How well do first-principles methods describe KCr3O8 (C2/m)?

Volume
- experiment: 14.85 Å³/atom (diffraction)
- experiment: 14.89 Å³/atom (diffraction)
- calculated, r2SCAN: 14.77 Å³/atom
- calculated, HSE06: 15.36 Å³/atom
- calculated, PBE: 15.73 Å³/atom
- calculated, r²SCAN+rVV10: 14.25 Å³/atom
- calculated, CHGNet 0.3.0 (machine-learned potential): 15.89 Å³/atom
- calculated, r²SCAN+U: 14.81 Å³/atom
- calculated, PBEsol: 14.77 Å³/atom